Calculated properties

rhombohedral ZnCd₃S₂Te₂ (#160) ((0001) plane strained biaxially by -1%) was studied in PET-MAD-S 1.6 (machine-learned potential), where its strain-induced change in total energy equals 1.593 meV atom⁻¹ and its direction-averaged in-plane stress σip (positive for tension) equals -0.915 GPa.
Within r2SCAN, trigonal GeBi₂Sb₂Se₇ (#164) is found to have an electron effective mass m* of 0.17 mₑ.
Within PBEsol, NbMoSi (Pnma) (at 15 GPa) is found to have a V/N of 14.4 Å^3/atom.
Within PBEsol, cubic MgCa₃O (#221) (remark: without LO-TO splitting) is found to have a top zone-centre optical mode of 254 cm-1.
monoclinic C₂₂F₁₄ (#12) (external pressure of 4 GPa) was studied in HSE06+D3, where its largest C–ligand distance in the first coordination shell equals 1.399 Å.
monoclinic C₂H₄Sb₄ (#14) was studied in r2SCAN+D3(BJ), where its N(E) within ~0.4 eV of EF equals 0.140 states/eV per atom.
When C18H12F4 (P-1) is measured, the volume is 10.41 Å³/atom (183 K, diffraction). Within r2SCAN+rVV10, C18H12F4 (P-1) is found to have a V/N of 9.7 Å^3/atom.
Within LDA+SOC, orthorhombic Co₆Hf₃B₃Si₂Ge (#42) ((001) plane strained biaxially by -2.25%) is found to have a V/N of 11.0 Å^3/atom.
Within MACE-MPA-0 (machine-learned potential), tetragonal Sn₂In₄FeSc₂ (#139) is found to have an elastic stiffness c11 of 90.81 GPa, an elastic stiffness c12 of 32.79 GPa, an elastic stiffness c13 of 46.10 GPa, an elastic stiffness c33 of 125.8 GPa and an elastic stiffness c44 of -21.13 GPa.
tetragonal AlCo₂Ta₂ (#127) ((001) plane strained biaxially by -1.5%) was studied in r2SCAN, where its V/N equals 14.1 Å^3/atom.
Within MACE-MPA-0 (machine-learned potential), monoclinic FeNbTi₃ (#12) is found to have a G_Hill of 33.59 GPa, a polycrystalline Young's modulus (Hill) of 93.41 GPa, a ν_VRH of 0.390, a vL (polycrystal) of 5.483 km s⁻¹, a transverse elastic wave velocity in the polycrystal of 2.325 km s⁻¹ and a Debye temperature from elastic constants of 313.0 K.
monoclinic Sn₃Nb₂Se₁₀ (#12) (cell parameters taken from Nb₂Sn₃S₁₀) was studied in r2SCAN, where its N(E) within ~0.4 eV of EF equals 0.305 states/eV per atom.